- Zr3TiTe8 (C2/m, No. 12), neutral V_Te (site 4 of 4), 24-site supercell: DFT-LDA DOS near E_F (about ±0.4 eV) 0.536 states/eV per atom
- Bi3Se4 (R-3m, No. 166), two-dimensional structure, 1 monolayer: DFT-LDA DOS near E_F (about ±0.2 eV) 0.339 states/eV per atom
- Ta2Co3Al3 (P-4m2, No. 115), Ga_Co (next to 4 Al, 4 Co and 4 Ta), on 1 of 12 sublattice sites: HSE06 hybrid DFT DOS near E_F (about ±0.4 eV) 0.248 states/eV per atom, spin polarization around the Fermi energy -17.29 %, net magnetic moment of the simulation cell (spin only) 24.39 μB, largest single-site spin moment (m_max) 2.287 μB
- alpha-UO3 (P-3m1): HSE06 hybrid DFT calculated largest gap near E_F 3.072 eV, calculated ε(lowest unoccupied) − ε(highest occupied) 3.072 eV; vs experiment: UO3 (P-3m1): band gap = 2.26 eV (film, UV-vis spectroscopy)